First-principles data

Crystal, Symmetry, Case, Method, Result, lab value
rock-salt VO, -, -, revPBE+D3, E_form -1.6 eV atom⁻¹, formation enthalpy -432 kJ/mol (cubic)
orthorhombic CdCs2Ge3S8, P2_12_12_1, structure relaxed with r2SCAN+rVV10, PBEsol-1/2, computed smallest direct gap 2.95 eV, band gap 3.38 eV (orthorhombic)
cubic perovskite ZnKF3, -, -, DFT (PBE), bulk modulus 70 GPa, bulk modulus 77.6 GPa (from measured elastic constants)
B2 NiAl, Pm-3m, -, "BEEF-vdW, with its ensemble's spread", E_form -0.7 eV atom⁻¹, formation enthalpy -118 kJ/mol